Computed values

According to r2SCAN+U, KFe₄(PO₄)₃ [P2₁/c, no. 14] has a net magnetic moment μ of 0.4 μB per atom.
At the DFT-r2SCAN level, Zr₂TiPt₉ [P4/mmm, no. 123] shows a plasma frequency ω_p of 1.96 eV, an rms electron group velocity at E_F of 3.77 ×10⁵ m/s, a λ × ρ_0 of 61.1 ×10⁻¹⁶ Ω m², a minimum unscreened plasma frequency of 1.61 eV, a plasma frequency along the direction where it is highest of 2.11 eV and a ρλ along the most favorable axis of 57.8 ×10⁻¹⁶ Ω m².
According to DFT-r2SCAN, CaGa₂SnO₆ [R3, no. 146] has an elastic constant C15 of 14.8 GPa.
At the DFT-r2SCAN level, La6RhAg5 [Cmmm] shows a La-5d N(E_F) per eV per La atom of 1.13, a La-4f N(E_F) per eV per La atom of 0.13, a Rh-4d N(E_F) per eV per Rh atom of 0.34 and an Ag-4d N(E_F) per eV per Ag atom of 0.075.
At the DFT-r2SCAN level, V2Pd5Pt5 [C2/m] shows a Bader volume averaged over V sites of 9.3 Å³, a Bader volume averaged over Pd sites of 14.7 Å³ and a Bader volume averaged over Pt sites of 17.0 Å³.
According to r2SCAN+rVV10, K2UAs2Se6 [P-1] has an energy above the convex hull of 51 meV/atom, an atomisation energy per atom of 3.64 eV per atom, a calculated density of 4.65 g/cm3 and a formation energy E_f calculated with spin–orbit coupling (SOC) of -0.896 eV per atom.
At the r2SCAN+rVV10 level, C₁₂H₁₂Br₆N₆Re [P1̄, no. 2] shows an atomic volume of 13 A^3/atom. In experiments on C12H12Br6N6Re (P-1), the volume is 13.48 Å³/atom (287 K, diffraction).
According to DFT-r2SCAN, SrRuF₆ [P1̄, no. 2] has an electron effective mass at 11° from c* of 21 m_e and an effective electron mass along a direction 7° from [010] of 33 m_e.